r²SCAN run on tetragonal GaAlAg₁₂In₂ in I4/mmm, #139 finished: V/N = 17.6 A^3/atom
GGA-PBEsol run on monoclinic Au₆Pd₂Cr in C2/m, #12 (remark: not the ground state) finished: V/N = 16.1 A^3/atom
PET-OMAD-S (machine-learned potential) run on tetragonal Pt₂NbZr₅ in P4̄m2, #115 finished: V/N = 19.0 A^3/atom
GGA-PBEsol run on orthorhombic Al₆PSb₅ in Pmm2, #25 finished: V/N = 27.6 A^3/atom
HSE run on hexagonal magnesium monoxide (MgO) in P6₃mc, #186 finished: V/N = 11.9 A^3/atom; vs observed: MgO (Fm-3m): volume = 9.35 Å³/atom (300 K, diffraction)
r²SCAN+D3(BJ)-ATM run on tetragonal CuScOS in P4/nmm, #129 finished: V/N = 13.4 A^3/atom
PET-OMAD-S (machine-learned potential) run on monoclinic SnAgYTe₃ in P2₁/m, #11 finished: V/N = 29.2 A^3/atom
MACE-MPA-0 (machine-learned potential) run on In2AlBSb4 in Amm2 finished: V/N = 29.8 A^3/atom
r²SCAN run on Na2LaSbS4 in P2/m finished: V/N = 24.2 A^3/atom
r²SCAN run on TiMnSb in Pnma (remark: doubtful) finished: V/N = 18.3 A^3/atom
GGA-PBEsol run on tetragonal Pt₂ScY in P4/mmm, #123 finished: V/N = 18.9 A^3/atom
OFR2 run on tetragonal Ag₂YMg in P4/mmm, #123 finished: V/N = 20.5 A^3/atom
PET-MAD-S 1.6 (machine-learned potential) run on tetragonal Ag₄HfSc₅ in P4/mmm, #123 finished: V/N = 20.7 A^3/atom
vdW-DF3-opt1 run on tetragonal AgCdY₁₀ in I4/mmm, #139 finished: V/N = 28.6 A^3/atom
EAM (force field) run on tetragonal MoW₂Ta in P4mm, #99 finished: V/N = 16.3 A^3/atom
r²SCAN run on AcCN2F in P21/m finished: V/N = 14.7 A^3/atom